La2Ir4GaSi3 (P-4m2), neutral Ga-on-Si antisite (5-fold site), 30-atom cell by BLYP -> electronic density of states near the Fermi level (within about 0.4 eV) 0.553 states/eV per atom
kesterite Cu2ZnSnSe4 (I-4) by HSE12 -> computed largest spacing between adjacent energy levels near the Fermi level 1.261 eV, computed HOMO-LUMO energy gap ΔE_HL 1.261 eV; vs measured: band gap 1.0 eV
NiAs-type AlP (P63/mmc), neutral P_i, 48-atom cell by HSE06 -> electronic density of states near the Fermi level (within about 0.4 eV) 0.102 states/eV per atom
tetragonal NbMoPt14 (P4/mmm), neutral V_Pt (site 5 of 5), 32-atom cell by PBEsol -> electronic density of states near the Fermi level (within about 0.4 eV) 0.887 states/eV per atom
monoclinic TaTiCo4Al10 (C2/m) by SevenNet-0 (machine-learned potential) -> elastic-constant Debye temperature T_D 406.2 K
Y2C electride by LDA (remark: doubtful: the average over energy may be far from the value at the Fermi level itself, and can even change the other way) -> electronic density of states near the Fermi level (within about 0.2 eV) 0.939 states/eV per atom
Ni2Co8Pt (C2/m) by r²SCAN -> electronic density of states near the Fermi level (within about 0.4 eV) 0.847 states/eV per atom, degree of spin polarisation around E_F -69.72 %, maximum site-projected spin moment 1.990 μ_B
monoclinic VSn3SSe7 (Cm) by HSE06+D3(BJ) -> computed band gap 0.00 eV